Simulation summary

Crystal & Symmetry & Case & Functional & Remark & Result & measured \\
\hline
tetragonal intermetallic CaMnBi$_{2}$ & P4/nmm & shear strain of +3% between the [110] and [001] directions & DFT-PBE & not the ground state & density of states within about 0.2 eV of the Fermi level 0.647 states/eV per atom; spin polarisation near the Fermi level -13.57 %; largest spin moment on one atom 3.539 μB; energy relative to the unstrained cell 1.155 meV/atom; shear stress 0.496 GPa & CaMnBi2 (P4/nmm): ordered moment 3.73 μB (for Mn, at 10 K, by neutron diffraction, on a powder) \\
NaAg7O4 & R-3m & - & DFT-PBEsol & - & hole mass (harmonic mean over directions) 0.535 m_e & - \\